DFT results

NbW3SSe7 (P3m1) by r²SCAN+D3(BJ) → ΔHf -0.7 eV atom⁻¹
CdCu3S3Se (Pmm2) by PET-OMAD-S (machine-learned potential) → ΔHf -0.3 eV atom⁻¹
copper cadmium aluminum sulfide (CuCdAlS3) (Cm, monoclinic) by SevenNet-l3i5 (machine-learned potential) → ΔHf -0.7 eV atom⁻¹
Pd5InSb (P4/mmm) by PET-OMAD-S (machine-learned potential) → ΔHf -0.5 eV atom⁻¹
strontium gallium selenide (Sr3Ga2Se6) (I4/mmm, tetragonal) by GGA-PBEsol → ΔHf -1.2 eV atom⁻¹
Sc-Cu-Al compound Sc2Cu2Al (Immm, orthorhombic) by HSE06 → ΔHf -0.4 eV atom⁻¹
FePtNi4 (C2/m) by r²SCAN (remark: doubtful: it includes the strain energy of another functional's geometry) → ΔHf -0.1 eV atom⁻¹
Nb3TeS5 (P31m) by rev-vdW-DF2 → ΔHf -1.0 eV atom⁻¹
magnesium mercury zinc telluride (Mg3HgZnTe5) (R3m, rhombohedral) by PET-MAD-S 1.6 (machine-learned potential) → ΔHf -0.8 eV atom⁻¹
Al2Ga2N2PAs (Cm) by WC (remark: doubtful: it includes the strain energy of another functional's geometry) → ΔHf -0.4 eV atom⁻¹
AlSb (Cmcm) by PET-OMat-S (machine-learned potential) → ΔHf 0.0 eV atom⁻¹ [experimental value: AlSb (F-43m): formation enthalpy -50.4 kJ/mol (298 K, tabulated standard enthalpy)]
lead cadmium tin sulfide (Pb2CdSn3S6) (C2/m, monoclinic) by GGA-PBEsol → ΔHf -0.5 eV atom⁻¹
C3H9Br2IO (C2/c, monoclinic) by GGA-PBEsol → ΔHf -0.3 eV atom⁻¹
Zr8C4N (P-4m2) by TM (remark: doubtful: it includes the strain energy of another functional's geometry) → ΔHf -0.9 eV atom⁻¹
Ba-Sn-Bi compound BaSnBi2 (Cmcm, orthorhombic) by HSE06 (remark: doubtful: it includes the strain energy of another functional's geometry) → ΔHf -0.5 eV atom⁻¹
copper cadmium oxide (Cu2CdO4) (I41/a, tetragonal) by GGA-PBEsol → ΔHf -0.8 eV atom⁻¹
Fe-Rh-Zn-In compound FeRh4ZnIn2 (P4/mmm, tetragonal) by MACE-MPA-0 (machine-learned potential) → ΔHf -0.3 eV atom⁻¹
V6MoFe (Cmmm) by MACE-MPA-0 (machine-learned potential) → ΔHf -0.1 eV atom⁻¹
Ca2Sc3GaB4O14 (R3) by r²SCAN → ΔHf -3.0 eV atom⁻¹
Zr-Zn compound Zr5Zn (P4/mmm, tetragonal) by GGA-PBEsol → ΔHf -0.1 eV atom⁻¹
niobium titanium germanide (Nb3Ti4Ge4) (Immm, orthorhombic) by r²SCAN → ΔHf -0.5 eV atom⁻¹
InPS3Se (P1) by r²SCAN → ΔHf -0.5 eV atom⁻¹
C14H10N4O4 (P-1, triclinic) by r²SCAN+D3(BJ) → ΔHf -0.2 eV atom⁻¹
CaIn2O4 (I4/mmm) by r²SCAN+D3(BJ) → ΔHf -2.1 eV atom⁻¹